Formula  Space group  System  Theory  Remark  Calculated band gap [eV]  expt.
KZn4(BO3)3  P2/c  -  PBEsol  -  2.90  -
AsI3  R-3  on the r2SCAN+rVV10 structure  DD-r²SCANH with spin-orbit coupling  -  2.69  band gap = 2.54 eV (single crystal, linear extrapolation to 0 K)
orthorhombic Ag2SO4  Fddd  -  r²SCAN0  -  4.23  optical gap = 3.86 eV (at room temperature, by diffuse reflectance, on a polycrystalline sample)
rhombohedral barium orthovanadate (Ba3V2O8)  R-3m, rhombohedral  at the r2SCAN geometry  DD-r²SCANH with spin-orbit coupling  -  6.65  optical gap = 4.0 eV (rhombohedral, fundamental absorption boundary, optical absorption)
rutile TiO2  P42/mnm  -  HSE06+D3  -  3.47  band gap = 3.0 eV (rutile)
β-K2SO4-type thallium(I) selenate  -  -  HSE06, corrected for spin-orbit coupling  it relaxed far from the starting structure  4.55  -
orthorhombic thallium tetrathiophosphate (Tl3PS4)  Pnma, orthorhombic  -  r2SCAN  -  2.44  band gap = 2.0 eV (from S K emission and absorption edges, error 0.2 eV, X-ray emission and absorption)
cubic Cr2ZnSe4  Fd-3m, cubic  at the r2SCAN geometry  PBE0  -  1.83  optical gap = 1.28 eV (at room temperature, by optical measurement, on a single crystal)
rock-salt potassium bromide  Fm-3m, cubic  lattice parameters and atomic positions from r2SCAN+rVV10  r²SCAN0  -  6.73  band gap = 7.4 eV
tetragonal Sn3NaK3Se8  P4/nbm, tetragonal  lattice parameters and atomic positions from r2SCAN+rVV10  an optimally tuned hybrid with spin-orbit coupling  -  3.02  Sn3NaK3Se8 (tetragonal): band gap = 2.2 eV
rhombohedral cadmium(II) chloride (CdCl2)  R-3m, rhombohedral  lattice parameters and atomic positions from r2SCAN+rVV10  an optimally tuned hybrid with spin-orbit coupling  -  6.50  band gap = 6.4 eV (single crystal, near-normal-incidence reflectance)
B1 yttrium mononitride  -  -  PBEsol  -  0.08  band gap = 1.5 eV
scheelite gadolinium lithium fluoride  -  -  B3LYP  -  9.61  -
orthorhombic neodymium scandium oxide (NdScO3)  Pnma, orthorhombic  at the r2SCAN geometry  LC-ωPBE  4f levels left out  11.71  NdScO3 (Pnma): optical gap = 5.52 eV (extrapolated as a direct edge, at an unstated temperature, by spectroscopic ellipsometry, on a film)
BeAl2O4  Pnma  -  B3LYP  -  8.64  band gap = 9.0 eV (single crystal, 300 K, estimate from VUV reflection and luminescence excitation spectra)
rhombohedral chromium(III) bromide (CrBr3)  R-3, rhombohedral  -  PBE0  -  3.89  optical gap = 1.68 eV (4.2 K, optical absorption)